First-principles data

1. Ti₃ZrN₄ in Cmmm, -0.8% equibiaxial strain in (001): r2SCAN electronic density of states near the Fermi level (within about 0.2 eV) 0.401 states/eV per atom, elastic strain energy 2.457 meV per atom, mean biaxial stress (tension positive) -4.718 GPa
2. AlGaIn₂P₄ in P-4m2, -1% equibiaxial strain in (001): GLLB-SC directional harmonic mean hole mass ⟨1/m_h*⟩⁻¹ 0.260 m₀
3. La2SbO2 in I4/mmm: r2SCAN enthalpy of formation -3.00 eV/atom
4. Ta₂LiNaSe₆ in R3: PBE atomic volume 23.7 Å³/atom
5. SrHfTa2O8 in Cm: PBE calculated bandgap energy 3.27 eV
6. SnGeSiN₄ in Pm, (100) plane strained biaxially by -3.6%, remaining dimensions unchanged: PBE calculated bandgap energy 2.07 eV
7. alpha-Si₃N₄: PET-MAD-S 1.6 (machine-learned potential) atomic volume 10.4 Å³/atom [experiment: volume 10.49 Å³/atom (diffraction)]
8. MnPBr in Pca2₁, spin-paired calculation: LDA calculated bandgap energy 0.00 eV
9. W2VCrN4 in Pmm2, +1% uniaxial strain along [100]: MACE-MPA-0 (machine-learned potential) elastic strain energy 1.258 meV per atom, stress along the uniaxial loading direction (positive for tension) 4.283 GPa
10. Bi2TeSe in P3m1: GFN1-xTB (tight binding) compression modulus 63 GPa
11. Al₂PAs in R3m, shear strain of +1.2% between the [0001] and [1-100] directions: PBEsol elastic strain energy 0.360 meV per atom, shear stress component 0.444 GPa
12. Zr2TiN3 in Immm: TPSS (remark: doubtful: it includes the strain energy of another functional's geometry) enthalpy of formation -1.79 eV/atom
13. InAuSe in Cmme: BLYP calculated bandgap energy 0.00 eV
14. BiTiLa₂O₆ in R3, pressure: 4 GPa: r2SCAN largest single-site spin moment (m_max) 0.102 μB
15. fcc Cu: r2SCAN compression modulus 160 GPa [experiment: bulk modulus 135.3 GPa (single crystal, from literature single-crystal elastic constants)]
16. TiSe₂, 2D sheet, with the lattice vectors of SnSe₂: LDA ionisation energy 5.74 eV
17. Al₂YLaO₆ in P4/mmm: PBE (remark: doubtful) directional harmonic mean hole mass ⟨1/m_h*⟩⁻¹ 0.831 m₀
18. ZrHfCo₄Ge₄ in Cmmm: PBE enthalpy of formation -0.44 eV/atom
19. MgSO4 in Cmcm, -0.5% biaxial strain in the (001) plane: LAK (remark: doubtful) directional harmonic mean hole mass ⟨1/m_h*⟩⁻¹ 2.081 m₀
20. Sn3ZnO4 in Cmmm: LDA (remark: doubtful: it includes the strain energy of another functional's geometry) enthalpy of formation -1.10 eV/atom
21. AlB₅P₆ in Amm2, pressure: 1 GPa: vdW-DF-C09 electronic density of states near the Fermi level (within about 0.4 eV) 0.073 states/eV per atom
22. Co₃Cu in Cmmm, with the lattice vectors of IrCo₃: RPBE electronic density of states near the Fermi level (within about 0.2 eV) 1.256 states/eV per atom, Fermi velocity averaged over the Fermi surface 2.410 10⁵ m/s, spin polarization near E_F -75.84 %, largest single-site spin moment (m_max) 1.780 μB
23. MoWN₂ in Imm2, -0.8% equibiaxial strain in (010): r2SCAN lattice parameter along the a axis 2.828 Å, cell length b 11.50 Å, cell parameter along the c axis 4.911 Å, mass per unit volume 12.80 g/cm3, mean nearest-neighbor separation 2.165 Å, shortest Mo–neighbor distance in the first coordination shell 2.168 Å
24. Sn₄CuAu₃ in Pmma: SevenNet-0 (machine-learned potential) (remark: without LO-TO splitting) highest Γ-point phonon frequency 148 1/cm
25. AlIn₂YN₄ in I4/mmm, pressure: 8 GPa: PBE ΔV/V -4.298 %
26. PtZrS₄ in P2/m: GW (G₀W₀@PBE) calculated minimum direct band gap 1.385 eV
27. HfSi5N8 in Pm: PBEsol calculated minimum direct band gap 3.004 eV
28. Fe4GeSi3 in R3, -2% biaxial strain in the (0001) plane: SCAN calculated bandgap energy 0.30 eV
29. SrGeO₃ in R32: HSE03 calculated bandgap energy 2.63 eV [experiment: SrGeO3 (cubic perovskite, Pm-3m): band gap 2.8 eV]
30. Co₂TaZr₂Si₃ in Cmc2₁, +1.6% equibiaxial strain in (001): PBEsol electronic density of states near the Fermi level (within about 0.4 eV) 0.651 states/eV per atom, elastic strain energy 8.868 meV per atom, mean biaxial stress (tension positive) 5.893 GPa
31. CsCl-type AlFe: LDA net magnetization 0.35 μ_B/atom
32. Fe₃Mn₃HfGe₆ in P2, +2% strain applied along the [100] axis: PBEsol net magnetization 0.75 μ_B/atom